First-principles data

When triclinic HfAt$_4$ (P$\bar{1}$, No. 2) is calculated with r2SCAN+D3(BJ), the calculated largest eigenvalue gap in the neighborhood of the Fermi level is 1.921 eV and the calculated ε(lowest unoccupied) − ε(highest occupied) is 1.921 eV. We ran GGA-PBEsol on rhombohedral SrGe$_2$ (R$\bar{3}$m, No. 166) and found that its calculated energy band gap is 0.00 eV. When the (10-10) surface of HfZr2Ru3 (P-3m1) (3.9 Å film) is calculated with GGA-PBEsol, the vacuum work function is 3.78 eV. When SnZnO2 (Pm) is calculated with r²SCAN, the minimum atomic pair distance r$_{min}$ is 1.906 Å. When $\mathrm{Ag_{Rh}}$ (9-fold site) in hexagonal ZrRhSn (P$\bar{6}$2c, No. 190) (1 out of 12) is calculated with r2SCAN+SOC (remark: doubtful: it includes the strain energy of another functional's geometry), the substitution energy E$_{sub}$ is 2.43 eV. When MgZr2Mo (P4/mmm) is calculated with HSE12s, the calculated energy band gap is 0.00 eV. When a neutral K vacancy (8-fold site) in K2P3 (Fddd) (40-atom cell) is calculated with BEEF-vdW, the total spin moment per cell is 0.988 μ_B and the maximum site-projected spin moment is 0.055 μ_B. We ran r²SCAN on a neutral Zr vacancy (site 2 of 2) in ZrPdAs (P63/mmc) (36-atom cell, from the pure elements) (remark: doubtful) and found that its formation energy is 2.66 eV. When the (11-20) surface of ZnInF6 (R-3) (7.9 Å film) is calculated with r²SCAN, the electronic density of states near the Fermi level (within about 0.2 eV) is 0.723 states/eV per atom. When $\mathrm{C_{i}}^{0}$ in tetragonal ScCoNiGe$_2$ (I$\bar{4}$m2, No. 119) (25-atom cell, μ$_i$ = μ$_i$(pure element)) is calculated with GGA-PBEsol, the formation energy is 2.05 eV. When monoclinic Ba$_4$Sn$_3$TeS$_{12}$ (Pm, No. 6) is calculated with r²SCAN, the calculated energy band gap is 1.00 eV. When tetragonal Sc$_2$InN$_3$(100) surface (P4/nmm, No. 129) (9.6 Å thick layer) is calculated with TASK, the calculated energy band gap is 0.38 eV. We ran r²SCAN on orthorhombic TlHgCl$_3$ (Pnma, No. 62) and found that its calculated minimum direct band gap is 3.069 eV. Experiment gives TlHgCl3 (Pnma) a band gap of 2.74 eV (single crystal, 292 K, optical absorption edge). When monoclinic Li$_2$ThTl$_2$S$_4$ (C2/m, No. 12) is calculated with r²SCAN, the unit-cell parameter a is 15.02 Å, the unit-cell edge length b is 4.172 Å and the c-axis length is 7.509 Å. We ran GGA-PBEsol on orthorhombic K$_2$TlBr$_3$(001) surface (Immm, No. 71) (13.9 Å thick layer) and found that its electron affinity is 1.46 eV. We ran GAM on $\mathrm{Na_{Sr}}$ (site 2 of 2) in alpha-SrSiO$_3$ (C2/c, No. 15) (1 out of 6) (remark: doubtful: it includes the strain energy of another functional's geometry) and found that its substitution energy E$_{sub}$ is 4.86 eV. We ran r²SCAN on $\mathrm{Lu_{Nb}}$ in L10 NbIr (25% Lu-doped) and found that its unit-cell parameter a is 2.954 Å, its c-axis length is 3.774 Å, its average nearest-neighbor distance at the 12-coordinate dopant site is 2.861 Å and its relative change in volume per atom is 3.943 %. When the (100) surface of SmNi2Ge2 (I4/mmm) (4.1 Å film) is calculated with HSE12, the calculated energy band gap is 0.00 eV. When Ta2NbW3Al2 (C2) is calculated with SCAN (remark: doubtful: it includes the strain energy of another functional's geometry), the excess enthalpy over a mechanical mixture of R32 Ta$_3$W$_3$Al$_2$ and R32 Nb$_3$W$_3$Al$_2$ is 0.183 meV/atom. We ran HSE on cubic MgRuCoSi(110) surface (F$\bar{4}$3m, No. 216) (6.2 Å thick layer) and found that its vacuum work function is 4.13 eV. We ran TM on $\mathrm{Nb_{Ta}}^{0}$ (next to 8 Ta) in orthorhombic Ta$_6$NbMo (Cmmm, No. 65) (supercell of 32 atoms) and found that its electronic density of states near the Fermi level (within about 0.4 eV) is 1.251 states/eV per atom. We ran r²SCAN on tetragonal MnNi$_2$Al$_3$(110) surface (P4/mmm, No. 123) (7.9 Å thick layer) and found that its total magnetic moment per atom is 0.49 μ_B/atom. We ran EV93 on monoclinic SrSnS$_2$(010) surface (P2$_1$/m, No. 11) (4.1 Å thick layer) and found that its electron affinity is 2.15 eV. When Co substituting for Ni in Nb5Ni4P4 (P-1) (1 in 8) is calculated with GGA-PBEsol, the substitution energy E$_{sub}$ is 0.17 eV.